We ran DFT-r2SCAN on NaPbF3 [R3c] and found that its number of 6s electrons per lead atom in filled states is 1.8, its Pb 6s-band center vs. VBM (occupied states) is -4.41 eV, its number of 6p electrons per lead atom in filled states is 0.7, its Pb 6p-band center vs. VBM (occupied states) is -2.86 eV, its number of 2p electrons per fluorine atom in filled states is 5.7 and its F 2p-band center vs. VBM (occupied states) is -2.27 eV. When orthorhombic LuTeCl [Pmmn, no. 59] is calculated with r2SCAN+rVV10, the Te 5p-band center vs. VBM (occupied states) is -2.24 eV, the number of 3p electrons per chlorine atom in filled states is 5.4 and the Cl 3p-band center vs. VBM (occupied states) is -4.43 eV. When tetragonal AcSeI [P4/nmm, no. 129] is calculated with DFT-HSE06, the theoretical minimum vertical gap between the valence and conduction bands is 3.46 eV, the theoretical band gap including spin-orbit coupling is 3.35 eV and the theoretical minimum direct band gap with spin-orbit coupling is 3.42 eV. When orthorhombic Sr3Ag8In3 intermetallic [Immm, no. 71] is calculated with DFT-r2SCAN, the E_f is -0.3 eV atom⁻¹. When cubic TiMo3N4 (titanium molybdenum nitride) [Pm-3m, no. 221] is calculated with DFT-r2SCAN, the unscreened Drude plasma frequency ħω_p is 6.11 eV, the energy of the lowest plasmon mode is 12.61 eV, the quasi-static Q_LSPR (−ε_1/ε_2) at 633 nm is 1.2, the fraction of incident sunlight absorbed by an opaque specimen is 25 %, the T_vis of a 10 nm film is 23 % and the mean imaginary part of the interband dielectric function from 800 to 2500 nm is 55. We ran r2SCAN+U on tetragonal Na5Fe3F14 (sodium iron fluoride) [P4/mnc, no. 128] and found that its cell volume per atom is 13 Å3/atom. Measurements on Na5Fe3F14 (P21/c) find a volume of 12.89 Å³/atom (293 K, diffraction). We ran r2SCAN+rVV10 on the 121Sb Mössbauer spectrum of Er4Sb3 [I-43d] and found that its δ(Sb) relative to InSb is 1.78 mm/s, its electric quadrupole interaction parameter eQV_zz for antimony is -3.49 mm/s, its electric field gradient V_zz at Sb is 7.95 ×10²¹ V/m² and its EFG asymmetry parameter η at the Sb site is 0.00. When hexagonal ScNi3Zn2 intermetallic [P6/mmm, no. 191] is calculated with DFT-r2SCAN, the partial DOS of Sc 3d states at E_F per eV and Sc atom is 0.69, the partial DOS of Ni 3d states at E_F per eV and Ni atom is 0.57 and the partial DOS of Zn 3d states at E_F per eV and Zn atom is 0.020.